First-principles data

When Ru3IrNi2 [P3m1] is calculated with HSE06 hybrid DFT (remark: without LO-TO splitting), the highest zone-center phonon is 276 cm⁻¹.
We ran rVV10 on Sr2CuZn [R3m] (remark: without LO-TO splitting) and found that its highest zone-center phonon is 164 cm⁻¹.
We ran DFT (PBEsol) on Al3NP2 [P3m1, #156] (at 20 GPa) (remark: without LO-TO splitting) and found that its highest zone-center phonon is 755 cm⁻¹.
When zinc-blende BeSe [F-43m, #216] (at 20 GPa) is calculated with r2SCAN meta-GGA (remark: without LO-TO splitting), the highest zone-center phonon is 632 cm⁻¹. In the lab, BeSe (F-43m) shows a highest zone-centre phonon of 501 cm⁻¹ (film, Raman scattering).
We ran DFT (PBEsol) on AgAlSe2O8 [C2/m] (remark: without LO-TO splitting) and found that its highest zone-center phonon is 927 cm⁻¹.
When ordered Sn0.5Ge0.5S0.25Te0.5Se0.25 [Pm, #6] is calculated with r2SCAN+rVV10 (remark: without LO-TO splitting), the highest zone-center phonon is 260 cm⁻¹.
When TiN (under biaxial strain of +2% in the (111) plane, other dimensions fixed) is calculated with PET-MAD-S 1.6 (machine-learned potential) (remark: without LO-TO splitting), the highest zone-center phonon is 497 cm⁻¹.
When Pb2SnSSe2 [P-3m1] (-2% biaxial strain in the (10-10) plane) is calculated with PET-MAD-S 1.6 (machine-learned potential) (remark: without LO-TO splitting), the highest zone-center phonon is 200 cm⁻¹.
When Sc4HfNbCo6 [I4/mmm] is calculated with SevenNet-0 (machine-learned potential) (remark: without LO-TO splitting), the highest zone-center phonon is 207 cm⁻¹.
We ran r2SCAN+D3(BJ) on InSbS3 [Cmc2_1, #36] (under uniaxial strain of +1.2% in the [010] direction) (remark: without LO-TO splitting) and found that its highest zone-center phonon is 319 cm⁻¹.
When h-BN [P6_3/mmc, #194] (shear strain of +4.5% between the [1-100] and [0001] directions) is calculated with r2SCAN+rVV10 (remark: doubtful: the differences between the cells may be largely numerical noise or rounding; without LO-TO splitting), the highest zone-center phonon is 1370 cm⁻¹. In experiments on unstrained BN (hexagonal, AA' stacking, P63/mmc), the highest zone-centre phonon is 1366 cm⁻¹ (Raman spectroscopy).
We ran SevenNet-l3i5 (machine-learned potential) on cubic Laves phase TaCr2 (remark: without LO-TO splitting) and found that its highest zone-center phonon is 372 cm⁻¹.
We ran MACE-MPA-0 (machine-learned potential) on NaCrTiS4 [Cm, #8] (at 10 GPa) (remark: without LO-TO splitting) and found that its highest zone-center phonon is 397 cm⁻¹.
When InGa3BBi5 [R3m, #160] (at the lattice parameters of InGa3BSb5) is calculated with DFT (PBEsol) (remark: without LO-TO splitting), the highest zone-center phonon is 512 cm⁻¹.
When ZnNbF6 [P312, #149] (+1.6% isotropic strain within the (0001) plane) is calculated with r2SCAN meta-GGA (remark: without LO-TO splitting), the highest zone-center phonon is 613 cm⁻¹.
We ran HSE06 hybrid DFT on ordered Sn0.5Si0.5C3 [P3m1, #156] (remark: without LO-TO splitting) and found that its highest zone-center phonon is 1222 cm⁻¹.
We ran rev-vdW-DF2 on orthorhombic SiSe2 (at 0.5 GPa) (remark: without LO-TO splitting) and found that its highest zone-center phonon is 485 cm⁻¹. When SiSe2 (bulk chain structure of edge-sharing tetrahedra, Ibam) at ambient pressure is measured, the highest zone-centre phonon is 515 cm⁻¹ (Raman).
We ran DFT (PBEsol) on Ga2Al3As4N [R3m, #160] (remark: without LO-TO splitting) and found that its highest zone-center phonon is 677 cm⁻¹.
When SrCa2O3 [Immm, #71] is calculated with DFT (PBEsol) (remark: without LO-TO splitting), the highest zone-center phonon is 534 cm⁻¹.
We ran HSE06 hybrid DFT on VGa [Cmcm] (remark: without LO-TO splitting) and found that its highest zone-center phonon is 328 cm⁻¹.
We ran r2SCAN meta-GGA on Hf2NiAl3 [R-3m, #166] (remark: without LO-TO splitting) and found that its highest zone-center phonon is 494 cm⁻¹.
We ran MACE-MPA-0 (machine-learned potential) on Y2CoNiB2N2 [P-4m2, #115] (remark: without LO-TO splitting) and found that its highest zone-center phonon is 878 cm⁻¹.
When ordered GaP0.4As0.6 [C2, #5] is calculated with GFN1-xTB (tight binding) (remark: without LO-TO splitting), the highest zone-center phonon is 317 cm⁻¹.
We ran DFT (PBEsol) on ordered Mg0.5Hg0.5SiSb2 [I-4, #82] (remark: without LO-TO splitting) and found that its highest zone-center phonon is 333 cm⁻¹.